First-principles data

crystal, symmetry, measured, theory, remark, formation energy from the elements [eV/atom]
Rb2CaSe2O8, R-3m, -, r²SCAN, -, -1.68
Cs4KCuO2Se, P4/mmm, -, HSE, -, -1.07
SrMgPd2Hg, I-4m2, -, DFT-LDA, -, -0.55
NbWAl6, Cmmm, -, GGA-PBEsol, -, -0.27
monoclinic CaC2-II, -, "CaC2 (C11, I4/mmm): formation enthalpy -59.8 kJ/mol (298 K)", PET-MAD-S 1.6 (machine-learned potential), -, -0.20
Ge2Sn4Se5Te, P3m1, -, PET-OMat-S (machine-learned potential), -, -0.34
PtNi, Pmmn, "PtNi (P4/mmm): formation enthalpy -19 kJ/mol (298 K, calorimetry)", DFT-LDA, doubtful: it includes the strain energy of another functional's geometry, -0.01
Ti2FeCo9, P4/mmm, -, r²SCAN, doubtful, -0.13